DFT results

vdW-DF predicts that NbRuFeIn (F-43m) has a volume of 16.1 Å³/atom.
r²SCAN gives Al1 Au6 La2 (P-3m1) a shear modulus (Hill average) of 23.31 GPa, a Young's modulus (Hill average) of 64.80 GPa, an elastic constant C11 of 122.0 GPa, an elastic constant C12 of 71.56 GPa, an elastic constant C13 of 93.29 GPa and an elastic constant C33 of 136.5 GPa.
HSE gives Ag5Al6 (Immm) (remark: doubtful: it includes the strain energy of another functional's geometry) a formation energy of 0.05 eV/atom.
MACE-MPA-0 (machine-learned potential) predicts that Cu1 Ni4 Pt4 (I4/mmm) ((110) biaxial strain, ε∥ = +3%, ε⊥ = 0) has an energy relative to the unstrained cell of 29.94 meV/atom and a mean in-plane stress, positive in tension of 11.01 GPa.
PBEsol+DMFT predicts that Fe1 Hf3 Rh2 (P4/mmm) ((001) biaxial strain, ε∥ = +2.4%, ε⊥ = 0) has a largest lasting moment of a d shell in the paramagnet of 0.840 μB, a largest instantaneous moment of a d shell of 1.852 μB and a mass enhancement of the quasiparticles of 1.654.
r²SCAN predicts that As1 C1 Mo2 (Pmm2) has a density of 8.707 g/cm³, a mean distance to the nearest neighbour of 2.334 Å, a lattice constant a of 3.006 Å, a lattice constant b of 3.113 Å, a lattice constant c of 17.05 Å and a mean distance from the C site to its 6 nearest neighbours of 2.273 Å.
rev-vdW-DF2 gives tribromoborane (P6₃/m) (at 8 GPa) a shear modulus (Hill average) of 24.20 GPa, a Young's modulus (Hill average) of 62.43 GPa, an elastic constant C11 of 100.0 GPa, an elastic constant C12 of 31.31 GPa and an elastic constant C13 of 27.32 GPa.
evGW0@r2SCAN gives C4 Hf2 Si1 Ti1 (P3m1) (ordered P3m1 structure with 30% unlike-atom pairs) a calculated band gap of 0.98 eV.
MS0 gives Co2 Ge2 Hf1 (I4/mmm) a formation energy of -0.49 eV/atom.
PBE0 predicts that Ba4 S10 Zr3 (I4/mmm) (uniaxial strain ε = -1.5% along [110]) has a calculated smallest direct gap of 2.148 eV, an energy relative to the unstrained cell of 1.654 meV/atom and a uniaxial stress, positive in tension of -1.348 GPa.
HSE gives NbCu2CoAl2 (Pmma) (on the lattice of NbRu2CoAl2) a density of states within about 0.4 eV of the Fermi level of 0.375 states/eV per atom, a spin polarisation near the Fermi level of -3.38 % and a largest spin moment on one atom of 1.373 μB.
MACE-MPA-0 (machine-learned potential) predicts that Ag1 Pt2 S4 (P2/m) (remark: without LO-TO splitting) has a highest zone-center phonon of 360 cm-1.
SCAN predicts that Mg2 O6 Pb1 Zr1 (R3) (under biaxial strain of +1% in the (0001) plane) (remark: doubtful) has a hole mass (harmonic mean over directions) of 2.184 m_e.
r²SCAN gives Ag7 Ir1 (Fm-3m) a Poisson's ratio (Hill average) of 0.373, a longitudinal speed of sound in a polycrystal of 3.854 km/s, a transverse speed of sound in a polycrystal of 1.735 km/s and an elastic Debye temperature of 227.6 K.
r²SCAN gives C20H20F6O4PS12 (P-1) (at 1 GPa) a density of states within about 0.4 eV of the Fermi level of 0.064 states/eV per atom.
r²SCAN gives Co1 Si1 Ti1 (Pnma) a reflectance at 589 nm of 55.49 %, a refractive index at 589 nm of 3.696, a refractive index at 193 nm of 1.709 and an extinction coefficient at 193 nm of 1.868.
HSE predicts that Co6 Mn1 Pt5 (Cmmm) has a magnetic moment of 1.54 μB/atom.
r2SCAN+D3(BJ) predicts that Sc1 Se3 (Cmcm) has a longest distance from Sc to its first shell of neighbours of 2.953 Å.
GGA-PBEsol gives Cs3FeSe4 (I4/mmm) (remark: not the ground state) a formation energy of -0.62 eV/atom.
r²SCAN predicts that Li7TaO6 (R3) (remark: doubtful) has an electron effective mass of 2.67 m_e.
r²SCAN gives Sc2HfN3 (P-3m1) a formation energy of -2.21 eV/atom.
HSE06+D3(BJ) gives C14H14N4O6 (P-1) (at 1.5 GPa) (remark: doubtful) an electron effective mass of 3.51 m_e.
GGA-PBEsol predicts that silica (C2) has a lattice constant a of 7.656 Å, a lattice constant b of 12.04 Å, a lattice constant c of 4.951 Å, a density of 1.913 g/cm³, a mean distance to the nearest neighbour of 1.631 Å and a β of the conventional cell of 113.9 °. Measurements on SiO2 (hexagonal) find a density of 2650 kg/m³ (298 K).
PBEsol+SOC gives Ti2MnCdC (I4/mmm) (on the lattice of Sc2MnCdC) a calculated band gap of 0.00 eV.
MACE-MPA-0 (machine-learned potential) predicts that Ge6 Mo2 Si2 Ta1 W1 (Imm2) has a bulk modulus of 169 GPa.
SevenNet-0 (machine-learned potential) predicts that Hf3 S1 (P6₃22) (remark: doubtful: it relaxed to a cell whose proportions differ from the given one's by over 8%; without LO-TO splitting) has a highest zone-center phonon of 297 cm-1.
B3PW91 predicts that In3 Ru1 (P4₂/mnm) has a calculated band gap of 1.03 eV.
GGA-PBEsol gives Pb4 S2 Se1 Sn4 Te5 (P2/m) a volume of 29.6 Å³/atom.
GGA-PBEsol predicts that O3 Sr1 (P-42₁m) has a calculated band gap of 2.27 eV.
r²SCAN gives Pb5 S2 Se4 Sn1 (C2/m) a density of 7.544 g/cm³, a mean distance to the nearest neighbour of 3.005 Å, a lattice constant a of 18.76 Å, a lattice constant b of 4.300 Å, a lattice constant c of 8.605 Å and a β of the conventional cell of 103.3 °.
GGA-PBEsol gives Cr1 Fe3 (Pm-3m) (remark: doubtful) a volume of 10.4 Å³/atom.
SCAN+rVV10 gives pentacene (P-1) a calculated band gap of 0.60 eV. Experiment gives C22H14 (P-1) an optical gap of 1.84 eV (single crystal, 20 K, transmission EELS).